{"formula": "4H-zinc sulfide", "case": "In substituting for Zn (site 2 of 2), 6.25% In", "xc": "HSE06", "remark": "doubtful", "theoretical largest energy gap near the Fermi level [eV]": 2.353, "net spin magnetic moment per cell [μB]": 0.500, "maximum spin magnetic moment on a single atom [μB]": 0.107, "lab value": "undoped ZnS (4H, P63mc): band gap = 3.85 eV"}
{"formula": "orthorhombic ordered W₀.₇₅Mo₀.₂₅S₂", "sg": "Imm2, No. 44", "case": "neutral S antisite on the W site (site 2 of 2), 24-atom cell", "xc": "r²SCAN+rVV10", "theoretical largest energy gap near the Fermi level [eV]": 0.385, "theoretical energy gap between occupied and unoccupied states [eV]": 0.059, "lab value": "W0.75Mo0.25S2 (alloy, P63/mmc): optical gap = 1.9 eV (1 layer, reflectance contrast at room temperature)"}